SnSiO4 in Pc, -1% biaxial strain in the (001) plane / HSE06@PBE / calculated direct band gap: 4.549 eV
anatase TiO2 in I41/amd, uniaxially strained by -2.25% along [001] / rev-vdW-DF2 / calculated direct band gap: 2.342 eV; vs measured: unstrained TiO2 (anatase, I41/amd): smallest direct gap 3.5 eV
3R-MoSSe in R3m, -1% biaxial strain in the (0001) plane / GW (G0W0@PBE) / calculated direct band gap: 2.284 eV
matlockite-type BaFI / HSE06@PBE / calculated direct band gap: 4.809 eV
HfK4CO6 in Imm2 / B3LYP / calculated direct band gap: 5.279 eV
W4Se7S in Cm, -2% (001) biaxial strain / PBE0@PBE / calculated direct band gap: 2.283 eV
SnZn4GeSi2N8 in P1, -3% (001) biaxial strain / HSE06@PBE / calculated direct band gap: 3.553 eV
tetragonal WO3 in P4/nmm / HSE06@PBE / calculated direct band gap: 2.212 eV; vs measured: WO3 (P21/c): smallest direct gap 3.5 eV (direct optical gap, photoelectrochemical)
monoclinic InSe in C2/m, +2.25% biaxial strain in the (010) plane, other dimensions held / PBE+D3 (remark: doubtful: it relaxed to a cell whose proportions differ from the given one's by over 8%) / calculated direct band gap: 1.145 eV; vs measured: unstrained InSe (layered): smallest direct gap 1.42 eV (optical)
Al4GaPAs4 in R3m, -2% (0001) biaxial strain / PBEsol / calculated direct band gap: 1.344 eV
W3MoS8 in P-6m2, -2.25% biaxial strain in the (0001) plane / PBE+D3(BJ) / calculated direct band gap: 1.778 eV; vs measured: Mo0.25W0.75S2 (alloy, P63/mmc): band gap 2.27 eV (1 layer, 300 K, scanning tunnelling spectroscopy)
PbZrBa2O6 in Fm-3m, +1.5% biaxial strain in (111), no Poisson relaxation / PBE / calculated direct band gap: 2.062 eV
GeSi3 in Imm2, +1.5% biaxial strain in the (010) plane, other dimensions held / PBEsol / calculated direct band gap: 0.451 eV
Al2PAs in P-4m2 / HSE06 / calculated direct band gap: 2.176 eV
Hg4MgS5 in I-4m2 / B3LYP / calculated direct band gap: 1.231 eV
ZnTe, +2.4% (001) biaxial strain / HSE06 / calculated direct band gap: 1.496 eV; vs measured: unstrained ZnTe (F-43m): band gap 2.3 eV (bulk)